Formula, Symmetry, System, Theory, Remark, Result, measured
Mo1 Re1 S4, P6̄m2, -, LDA, -, DOS(EF) 0.547 states/eV per atom, -
WVS2Se2, P3m1, -, LDA, -, DOS(EF) 0.647 states/eV per atom; maximum local spin moment 0.000 μ_B, -
C1 Cr2 Mo1 N2, Amm2, external pressure of 4 GPa, PBEsol, -, DOS(EF) 0.565 states/eV per atom, -
In3 La2 Pb1 Sn2, Pmmm, -, PBE, -, DOS(EF) 0.589 states/eV per atom, -
S4 Se2 V3, P3̄m1, cell parameters taken from Sn₃S₄Se₂, rVV10, -, DOS(EF) 1.362 states/eV per atom; DOS spin polarization near EF 92.87 %; maximum local spin moment 1.326 μ_B, -
Ir1 Ni1 O6 Sr2, I4/m, external pressure of 16 GPa, r2SCAN+rVV10, "doubtful: the run may have ended in a false, metastable or unconverged electronic or spin state", DOS(EF) 1.088 states/eV per atom; maximum local spin moment 0.000 μ_B, -
rock-salt ZrN, Fm-3m, -, PBE, -, DOS(EF) 0.340 states/eV per atom; Fermi velocity averaged over the Fermi surface 10.10 10⁵ m/s; G_VRH 150.8 GPa; Young's modulus E in the Hill approximation 376.7 GPa; elastic modulus C11 533.9 GPa; elastic modulus C12 108.4 GPa, "shear modulus = 157 GPa (cubic rocksalt), Young's modulus = 510 GPa (fcc), C11 = 471 GPa (295 K, neutron scattering), C12 = 88 GPa (295 K, neutron scattering)"
Ca2ZrNbO6, I4/m, -, r2SCAN, -, DOS(EF) 0.272 states/eV per atom, -
I3 In4 Sb3, P2/m, "(001) biaxial strain, ε = -0.75%", WC, -, DOS(EF) 0.350 states/eV per atom; energy difference ΔE with respect to the unstrained lattice 0.460 meV/atom; average of the two in-plane principal stresses (tension taken as positive) -0.348 GPa, -
Au4PbSnP4, Amm2, at 2 GPa, vdW-DF-cx, -, DOS(EF) 0.345 states/eV per atom, -
CoTe, P63/mmc, +1.5% biaxial strain in the (0001) plane, PBE+SOC, -, DOS(EF) 0.880 states/eV per atom, -
Ge2 Mo3 Si1 Ti3, P6̄2m, cell parameters taken from Ti₃Co₃SiGe₂, PBEsol, -, DOS(EF) 0.936 states/eV per atom, -
BaSrMn2O6, P4/mmm, -, PBEsol, not the ground state, DOS(EF) 0.343 states/eV per atom; DOS spin polarization near EF 99.99 %; maximum local spin moment 2.648 μ_B, -
L12 Pt₃In, -, -, PBE, -, DOS(EF) 0.844 states/eV per atom; Fermi velocity averaged over the Fermi surface 3.754 10⁵ m/s, -
Si7C, P3m1, -0.8% uniaxial strain along [11-20], rev-vdW-DF2, -, DOS(EF) 0.068 states/eV per atom, -
fcc Co, -, -, LDA, -, DOS(EF) 1.140 states/eV per atom; Fermi velocity averaged over the Fermi surface 3.868 10⁵ m/s; DOS spin polarization near EF -73.56 %; G_VRH 128.2 GPa; Young's modulus E in the Hill approximation 330.8 GPa; elastic modulus C11 364.1 GPa, "Young's modulus = 199.7 GPa (β (fcc), 298 K), C11 = 225 GPa (298 K); Co (P63/mmc): shear modulus = 75 GPa"
Al1 O6 Ti1 Y2, P4/mmm, -, PBE, -, DOS(EF) 0.327 states/eV per atom, -
Ge1 Pd1 Pt1 Si1, Pm, external pressure of 2.5 GPa, PBEsol, -, DOS(EF) 0.260 states/eV per atom, -
Hf1 N1, P6̄m2, -, AM05, -, DOS(EF) 0.885 states/eV per atom; Fermi velocity averaged over the Fermi surface 3.205 10⁵ m/s, -
As2 Co2 La1, I4/mmm, cell parameters taken from LaCo₂P₂, PBEsol, -, DOS(EF) 0.940 states/eV per atom; DOS spin polarization near EF 36.69 %; maximum local spin moment 0.217 μ_B, -
A15 Mo₃Si, -, -, PW91, doubtful, DOS(EF) 0.519 states/eV per atom, -
NaCuInGaO4, P3m1, -, PBE, -, DOS(EF) 0.158 states/eV per atom, -
PbSiGe2, P3m1, -, PBE, -, DOS(EF) 0.238 states/eV per atom; Fermi velocity averaged over the Fermi surface 4.328 10⁵ m/s, -
C1 Ge1 Si2, R3m, "ε = +3% along [0001], all other strain components zero", r2SCAN+rVV10, -, DOS(EF) 0.189 states/eV per atom; Fermi velocity averaged over the Fermi surface 7.222 10⁵ m/s; energy difference ΔE with respect to the unstrained lattice 12.17 meV/atom; tension-positive uniaxial stress 8.216 GPa, -
Sc1 Zr3, Pm3̄m, sheared by +2.25% between the [110] and [001] axes, LDA, -, DOS(EF) 1.416 states/eV per atom; energy difference ΔE with respect to the unstrained lattice 1.708 meV/atom; tangential stress 1.093 GPa, -
Ir1 Pd3, P6̄m2, -, LDA, -, DOS(EF) 1.760 states/eV per atom, -
CoNiSi, F-43m, on the lattice of PtNiSi, PBE, -, DOS(EF) 2.211 states/eV per atom; Fermi velocity averaged over the Fermi surface 1.405 10⁵ m/s; DOS spin polarization near EF -75.75 %; maximum local spin moment 1.572 μ_B, -
Al2NAs, P3m1, on the lattice of Al2NP, PBE, -, DOS(EF) 0.111 states/eV per atom, -
Hf1 Si1, Fm3̄m, -, r2SCAN, -, DOS(EF) 0.239 states/eV per atom, -
Al1 As1 Ga1 N1, Pmm2, cell parameters taken from GaAlNP, PBE, -, DOS(EF) 0.149 states/eV per atom; Fermi velocity averaged over the Fermi surface 3.347 10⁵ m/s, -
Ga2 P1 Sb1, R3̄m, -, LDA, -, DOS(EF) 0.421 states/eV per atom; Fermi velocity averaged over the Fermi surface 11.90 10⁵ m/s, -
SnGe, C2/m, +2.25% biaxial strain in the (001) plane, optB86b-vdW, -, DOS(EF) 0.544 states/eV per atom; energy difference ΔE with respect to the unstrained lattice 8.002 meV/atom; average of the two in-plane principal stresses (tension taken as positive) 2.201 GPa, -